Zr2PdPt6Au (space group C2/m) | GGA-PBEsol | average volume per atom: 15.9 Å^3/atom
BaHgTe2 (space group I4/mcm) | r2SCAN+rVV10 | average volume per atom: 33.0 Å^3/atom
Ni4Pd5 (space group Immm) | r²SCAN | average volume per atom: 13.3 Å^3/atom
GeSi2N4 (space group R-3) | r²SCAN | average volume per atom: 11.0 Å^3/atom
Zn3Ge5Re4O6N10 (space group R3m) | r²SCAN | average volume per atom: 10.5 Å^3/atom
BaCa8La2Y2Hf16Cu6Te13 (space group P4/mmm) | r²SCAN | average volume per atom: 26.4 Å^3/atom
NaCuTiO3 (space group C2/m) | r²SCAN | average volume per atom: 14.6 Å^3/atom
π-phase SnSe | r2SCAN+rVV10 | average volume per atom: 27.7 Å^3/atom [experiment: SnSe (Fm-3m): volume = 27.27 Å³/atom (diffraction)]